Ga$_2$Cu$_2$YBa (space group P-3m1, No. 164) | vdW-DF3-opt2 | N(E) within ~0.2 eV of E$_F$: 0.737 states/eV per atom
ZnAgSb (space group P63mc) | SevenNet-0 (machine-learned potential) (remark: doubtful: it relaxed to a cell whose proportions differ from the given one's by over 8%; without LO-TO splitting) | highest phonon wavenumber at q = 0 (without LO–TO splitting): 140 cm^-1
C$_4$Cl$_4$S$_3$ (space group P-1, No. 2) | LDA | average electron effective mass: 2.00 mₑ
Pt$_7$Cr (space group Fm-3m, No. 225) | PET-OMat-S (machine-learned potential) | polycrystalline longitudinal sound velocity: 3.736 km s⁻¹ | isotropic aggregate V$_S$: 1.695 km s⁻¹ | Debye temperature from elastic constants: 229.4 K
C3H6NSb (space group C2/c), at 3 GPa | r²SCAN+D3(BJ) | cell length a: 10.34 Å | b lattice parameter: 5.938 Å | c-axis length: 15.05 Å | density: 2.724 g/cc | nearest-neighbor distance averaged over all atoms: 1.193 Å | minimum first-shell coordination distance d$_{min}$ of H: 1.084 Å; vs experimental value: C3H6NSb (C2/c): a = 11.313, b = 6.175, c = 16.701 Å (single crystal, 173 K, single-crystal X-ray diffraction, on the paper's own axes)
CuAsTe (space group Pbcn, No. 60) | r²SCAN+rVV10 | atomic volume: 24 Å^3/atom
SnHgCu$_2$S$_2$Se$_2$ (space group C2, No. 5) | PET-OMat-S (machine-learned potential) | atomic volume: 24 Å^3/atom
ordered In$_{0.5}$Ga$_{0.5}$P (space group P3m1, No. 156) | revPBE0 | calculated bandgap: 2.1 eV; vs experimental value: In0.5Ga0.5P (alloy, F-43m): band gap 1.9 eV (298 K, direct, random alloy (disordered Ga/In))
Ge4SeS3 (space group P1) | rev-vdW-DF2 | formation enthalpy: -0.3 eV/atom
YLaSiN$_2$O$_2$ (space group P3m1, No. 156) | SevenNet-0 (machine-learned potential) | elastic constant C$_{11}$: 129.1 GPa | elastic constant C$_{12}$: 70.70 GPa | elastic constant C$_{13}$: 65.24 GPa | elastic constant C$_{33}$: 199.8 GPa | elastic constant C$_{44}$: -17.64 GPa
rock-salt barium monosulfide (space group Fm-3m, No. 225) | QSGW | calculated bandgap: 4.1 eV; vs experimental value: band gap 3.8 eV (rock salt, indirect)
TaYN$_2$O (space group Ima2, No. 46) | HSE06 | calculated bandgap: 1.9 eV; vs experimental value: TaYN2O (alloy, Pnma): band gap 2.1 eV (diffuse reflectance)